Hf<sub>3</sub>GaN (space group Cmcm) / DFT-PBEsol / volume: 16.0 Å³ per atom
Pb<sub>7</sub>Bi<sub>4</sub>Se<sub>13</sub> (space group C2/m) / DFT-HSE06 / calculated band gap: 1.04 eV [observed: optical gap = 0.23 eV (at an unstated temperature, by diffuse reflectance)]